Zr2TiGeO8 [Cm, monoclinic], +3% biaxial strain in the (100) plane by LDA → computed band gap 3.02 eV
cubic dilithium sulfide by HSE06@PBE → computed band gap 4.34 eV
InScNAs [P3m1, trigonal] by SCAN → computed band gap 0.37 eV
ZrTaNbN3 [C2/c, monoclinic], +1% uniaxial strain along [001] by PBEsol → computed band gap 0.00 eV
Ge2As2STe4 [R3m, rhombohedral], +1% biaxial strain in the (0001) plane by HSE06 → computed band gap 0.58 eV
YGaO3 [I4/mcm, tetragonal] by PBE → computed band gap 3.58 eV
Ti2CS2 [I4/mmm], +1% biaxial strain in the (001) plane, other dimensions held by optB88-vdW → computed band gap 0.00 eV
W2Se3Te [P3m1], P3m1 order with 6% unlike pairs by GLLB-SC → computed band gap 1.18 eV
InGaS3 [R3c, rhombohedral], +3% biaxial strain in the (0001) plane by GW (G₀W₀@PBEsol) → computed band gap 0.50 eV; vs lab value: unstrained InGaS3 (P61): band gap 2.73 eV (imaging spectroscopic ellipsometry)
HfTa2WC4 [R3m, rhombohedral] by r2SCAN+rVV10 → computed band gap 0.00 eV
La2PtSnO6 [R-3, rhombohedral] by AM05 → computed band gap 0.00 eV
In3GaAsSb3 [Pmm2, orthorhombic], +1.6% uniaxial strain along [010] by PBE+D4 → computed band gap 0.00 eV